Fe2Sb in P4/nmm, No. 129; DFT (PBE); density: 8.068 g/cm³; mean distance to the nearest neighbour: 2.548 Å; lattice constant a: 3.988 Å; lattice constant c: 6.041 Å; mean distance from the Sb site to its 9 nearest neighbours: 2.774 Å
cobalt monogermanide in Pnma, No. 62; DFT (PBEsol); density: 8.642 g/cm³; mean distance to the nearest neighbour: 2.313 Å; lattice constant a: 5.362 Å; lattice constant b: 3.124 Å; lattice constant c: 6.037 Å; mean distance from the Co site to its 10 nearest neighbours: 2.548 Å [measured: CoGe (Ni3Sn4 type, C2/m): density 8.24 g/cm³ (pycnometric)]
Ni7Sn4 in P-6m2, No. 187; DFT (PBE); density: 8.979 g/cm³; mean distance to the nearest neighbour: 2.520 Å; lattice constant a: 4.260 Å; lattice constant c: 10.42 Å; mean distance from the Ni site to its first shell of neighbours: 2.721 Å
Mo6RuNi in Pm-3, No. 200, uniaxial [001] strain of -3%; DFT (PBEsol); density: 10.61 g/cm³; mean distance to the nearest neighbour: 2.487 Å; shortest distance from Mo to its first shell of neighbours: 2.363 Å; longest distance from Mo to its first shell of neighbours: 3.001 Å; mean transverse strain: 0.789 %
Cd2HgZn3S6 in P3m1, No. 156; DFT (PBEsol); density: 5.109 g/cm³; mean distance to the nearest neighbour: 2.397 Å; lattice constant a: 3.943 Å; lattice constant c: 19.65 Å; mean distance from the S site to its 4 nearest neighbours: 2.432 Å
AlB2-type tungsten diboride; r2SCAN meta-GGA; density: 12.97 g/cm³; mean distance to the nearest neighbour: 1.964 Å; lattice constant a: 3.012 Å; lattice constant c: 3.348 Å; mean distance from the W site to its 12 nearest neighbours: 2.414 Å [measured: a = 3.02, c = 3.05 Å (AlB2 type); WB2 (hexagonal): density 12.75 g/cm³]
KMnSe2 in R3m, No. 160; DFT (PBEsol) (remark: not the ground state); density: 4.472 g/cm³; mean distance to the nearest neighbour: 2.742 Å; lattice constant a: 3.789 Å; lattice constant c: 22.58 Å; mean distance from the Mn site to its 6 nearest neighbours: 2.577 Å
BaSrHf2O6 in P4/mmm, No. 123; DFT (PBEsol); density: 7.925 g/cm³; mean distance to the nearest neighbour: 2.234 Å; lattice constant a: 4.141 Å; lattice constant c: 8.282 Å; mean distance from the Hf site to its 6 nearest neighbours: 2.071 Å
Ba2SiVS6 in P-3m1, No. 164; DFT (PBEsol); density: 4.260 g/cm³; mean distance to the nearest neighbour: 2.512 Å; lattice constant a: 6.626 Å; lattice constant c: 5.599 Å; mean distance from the Si site to its 6 nearest neighbours: 2.303 Å
Ta5VN6 in P-62m, No. 189; r2SCAN meta-GGA; density: 12.92 g/cm³; mean distance to the nearest neighbour: 2.046 Å; lattice constant a: 5.164 Å; lattice constant c: 5.787 Å; mean distance from the V site to its 3 nearest neighbours: 1.957 Å
K3CrF7 in P4/mbm, No. 127, ferromagnetic (100) sheets with alternating magnetization; DFT (PBE); density: 2.758 g/cm³; mean distance to the nearest neighbour: 2.172 Å
Cs2PdI6 in Fm-3m, No. 225; DFT (PBEsol); density: 5.394 g/cm³; mean distance to the nearest neighbour: 2.969 Å; lattice constant a: 11.18 Å; mean distance from the Cs site to its 12 nearest neighbours: 3.953 Å [measured: a = 11.332 Å (single crystal, single-crystal X-ray diffraction)]
D03 triiron aluminide; DFT (PBE); density: 6.835 g/cm³; mean distance to the nearest neighbour: 2.485 Å; lattice constant a: 5.739 Å; mean distance from the Fe site to its 8 nearest neighbours: 2.485 Å [measured: density 6.7 g/cm³, a = 5.78 Å (face-centred cubic)]
ordered Ge0.25Sn0.75O in Cm, No. 8; rev-vdW-DF2; density: 5.968 g/cm³; mean distance to the nearest neighbour: 2.073 Å; lattice constant a: 4.963 Å; lattice constant b: 4.682 Å; lattice constant c: 11.81 Å; β of the conventional cell: 92.47 °
BaCuTeF in P4/nmm, No. 129; DFT (PBEsol); density: 6.546 g/cm³; mean distance to the nearest neighbour: 2.636 Å; lattice constant a: 4.362 Å; lattice constant c: 9.264 Å; mean distance from the Te site to its 4 nearest neighbours: 2.644 Å [measured: a = 4.43, c = 9.371 Å (cell quoted from ICSD entry 245624)]
LaAl2Ga2 in P-3m1, No. 164; DFT (PBE); density: 4.762 g/cm³; mean distance to the nearest neighbour: 2.700 Å; lattice constant a: 4.318 Å; lattice constant c: 7.175 Å; mean distance from the Ga site to its 4 nearest neighbours: 2.613 Å
AlMn in P4/mmm, No. 123; DFT (PBEsol) (remark: not the ground state); density: 5.474 g/cm³; mean distance to the nearest neighbour: 2.538 Å; lattice constant a: 2.788 Å; lattice constant c: 3.196 Å; mean distance from the Al site to its 12 nearest neighbours: 2.621 Å [measured: a = 2.77, c = 3.54 Å (τ, tetragonally distorted CsCl type); AlMn (τ (L1_0), P4/mmm): density 5.2 g/cm³]
SbInSe2Te in R3m, No. 160; PBE+D3(BJ); density: 6.309 g/cm³; mean distance to the nearest neighbour: 2.854 Å; lattice constant a: 4.121 Å; mean distance from the In site to its 6 nearest neighbours: 2.898 Å
SrSnO2 in P2_1/m, No. 11; rev-vdW-DF2; density: 4.922 g/cm³; mean distance to the nearest neighbour: 2.158 Å; lattice constant a: 5.378 Å; β of the conventional cell: 106.3 °; mean distance from the Sr site to its 4 nearest neighbours: 2.482 Å
GePbCSn in R3m, No. 160; rev-vdW-DF2; density: 7.032 g/cm³; mean distance to the nearest neighbour: 2.358 Å; lattice constant a: 4.057 Å; lattice constant c: 20.41 Å; mean distance from the Pb site to its 3 nearest neighbours: 2.444 Å
Co2IrPd2Si5 in P4mm, No. 99; DFT (PBEsol); density: 8.937 g/cm³; mean distance to the nearest neighbour: 2.470 Å; lattice constant a: 2.847 Å; lattice constant c: 15.21 Å; mean distance from the Ir site to its 12 nearest neighbours: 2.668 Å
NbRu in P-6m2, No. 187; DFT (PBEsol); density: 10.50 g/cm³; mean distance to the nearest neighbour: 2.738 Å; lattice constant a: 2.843 Å; lattice constant c: 4.384 Å; mean distance from the Nb site to its 12 nearest neighbours: 2.790 Å
ordered Sn0.1Si0.9 in R3m, No. 160; r2SCAN meta-GGA; density: 2.882 g/cm³; mean distance to the nearest neighbour: 2.370 Å; lattice constant a: 3.921 Å; lattice constant c: 48.22 Å; mean distance from the Sn site to its 4 nearest neighbours: 2.519 Å
NbReP in Pnma, No. 62; DFT (PBE); density: 11.62 g/cm³; mean distance to the nearest neighbour: 2.509 Å; lattice constant a: 6.250 Å; lattice constant b: 3.879 Å; lattice constant c: 7.310 Å; mean distance from the Re site to its 12 nearest neighbours: 2.747 Å